Simulation summary

rhombohedral BiI3 [R-3], sheet, 3 layers
functional: PBEsol+D3
IP: 6.38 eV
lab value: BiI3 (R-3): ionisation energy 6 eV (film, ultraviolet photoelectron spectroscopy)

MgSc4In2HfO12 [C2]
functional: WC
CBM effective mass: 0.50 m_e

hcp Ru [P63/mmc], (11-20) surface, 9.5 Å film
functional: PBE
work function Φ: 4.47 eV
lab value: Ru (hcp, P63/mmc): work function 4.8 eV (polycrystal)

InAl2GaP4 [Cm]
functional: PBE
remark: doubtful
mean electronic dielectric constant ε∞: 9.328
n_avg (long-wavelength limit, mean over directions): 3.054

W4Ge3Si5 [Amm2], neutral missing Si atom (next to 1 Ge, 4 Si and 5 W), 24-site supercell
functional: BLYP
density of states within about 0.4 eV of the Fermi energy: 0.346 states/eV per atom

TaNbP2 [Pc]
functional: PBE
bulk modulus K: 197 GPa

Pb4Te3Se [Pm-3m]
functional: r²SCAN
volume per atom: 33.6 Å3/atom

Sn3SiC4 [Amm2], Si-site B, with 25% boron
functional: AM05
calculated largest gap near EF: 0.800 eV
calculated HOMO-LUMO gap: 0.000 eV

Li2AgIn [F-43m], neutral antisite Ag on the Li sublattice (next to 4 Ag and 4 Li), 32-site supercell
functional: r²SCAN
density of states within about 0.4 eV of the Fermi energy: 0.318 states/eV per atom

(110) Fe2CoNi surface [P4/mmm], 8.1 Å thick film
functional: PBEsol
work function Φ: 4.88 eV

RuNiSi4 [P4/mmm]
functional: PBEsol
stiffness matrix element C33: 224.5 GPa
stiffness matrix element C44: 67.53 GPa

(010) ScNbSi2 surface [Pmn21], 13.9 Å thick film
functional: PET-OMat-S+D3(BJ) (machine-learned potential)
surface energy per unit area: 2.17 J m⁻²

(10-10) wurtzite lithium chloride surface, 13.6 Å thick film
functional: r²SCAN
calculated E_gap: 6.46 eV
lab value: bulk LiCl (NaCl structure, Fm-3m): band gap 9.3 eV

TaMoS2Se2 [P3m1], neutral missing S atom (next to 3 Mo), relative to the pure elements, supercell of 24 atoms
functional: PBE+D3(BJ)
formation energy E_f: 3.65 eV

SiGe [P1], Ge-site As (site 4 of 4), 1 out of 16
functional: PBEsol
remark: doubtful
substitution energy: 0.49 eV

AISe (AgInSe2) [P4/nmm], neutral antisite In on the Ag sublattice, 32-site supercell
functional: r²SCAN
density of states within about 0.4 eV of the Fermi energy: 0.256 states/eV per atom

ReCoP [Pnma]
functional: PET-OMat-S (machine-learned potential)
modulus of rigidity (Hill average): 142.5 GPa
VRH-averaged elastic modulus E: 363.9 GPa
VRH Poisson's ratio: 0.277
longitudinal sound speed in the polycrystalline material: 6.000 km/s
shear sound speed (polycrystalline): 3.334 km/s
Debye temperature from elastic constants: 484.0 K

titanium diantimonide (TiSb2) [I4/mcm]
functional: r²SCAN
lattice parameter along the a axis: 6.700 angstrom
cell parameter along the c axis: 5.801 angstrom
lab value: a = 6.666, c = 5.817 Å (CuAl2 type)

(11-20) Al4P2AsSb surface [R3m], 4.0 Å thick film
functional: PET-OMAD-S (machine-learned potential)
surface energy per unit area: 0.66 J m⁻²

Pb4TeSe3, 2D form
functional: revPBE
calculated E_gap: 1.04 eV

Pb2GeSiO8 [C2/m]
functional: LDA
remark: doubtful: the gap is so narrow that the bands may be inverted
hole effective mass mh* harmonically averaged over directions: 1.326 m_e

(11-20) MgZnO2 surface [R-3m], 4.6 Å thick film
functional: CHGNet 0.3.0+D3(BJ) (machine-learned potential)
surface energy per unit area: 2.02 J m⁻²

Al10Sb5PAs4 [P1]
functional: PET-MAD-S 1.6 (machine-learned potential)
volume per atom: 25.8 Å3/atom

lithium zinc orthogermanate (Li2ZnGeO4) [C2/m]
functional: PBEsol
lattice parameter along the a axis: 9.754 angstrom
cell parameter along the b axis: 2.910 angstrom
cell parameter along the c axis: 5.139 angstrom
volumetric mass density: 5.016 g/cm3
average nearest-neighbor distance: 1.969 angstrom
interaxial angle β in the conventional cell: 101.4 degrees